## Sn2ZrPtS4Se4, neutral Sn-on-Se antisite (next to 2 Sn and 1 Zr) in a sheet, 36-atom cell
HSE results
remark: doubtful: the step to a band edge, which was taken from another method's bands, may not hold here
ionization potential: 5.0 eV

## CaI2 (Pnnm), (001) slab, 13.7 Å thin film
MS2 results
ionization potential: 6.3 eV

## YZnAsO (P4/nmm)
HSE06@PBE results
calculated E_gap: 1.9 eV
observed: band gap = 1.9 eV (optical)

## ZrOs2 (P63/mmc)
DFT-LDA results
remark: doubtful: it includes the strain energy of another functional's geometry
formation energy per atom: -0.4 eV/atom

## SnGeSe2 (Pmc21), isolated sheet, 3-layer slab
rev-vdW-DF2 results
remark: doubtful
ionization potential: 4.9 eV

## Hf2ZrS6 (C2/m), isolated sheet, 2-layer slab
PBE+D3(BJ) results
calculated E_gap: 1.1 eV

## GeBiSbTe4, point defect Si_Sb in a sheet, 1 out of 4
GGA-PBEsol results
remark: doubtful
work function: 5.0 eV

## Rb2SeBr6 (I4/mmm)
r2SCAN+rVV10 results
volume: 32 Å3/atom

## TiPtS4 (P-3m1), point defect Pt_Ti⁰, cell size N_atoms = 24
DFT-LDA results
remark: doubtful: the average over energy may be far from the value at the Fermi level itself, and can even change the other way
mean density of states in a window of roughly ±0.4 eV centred on EF: 0.197 states/eV per atom

## Cd2Hg3Se2Te3 (Cm), (010) slab, 4.6 Å thin film
PBE+D4 results
electron affinity (EA): 3.5 eV

## L12 Ni3In, (111) slab, 8.6 Å thin film
RPBE results
work function: 4.2 eV

## AgInGe2O6 (R-3), (11-20) surface, 5.2 Å film
AM05 results
ionization potential: 5.6 eV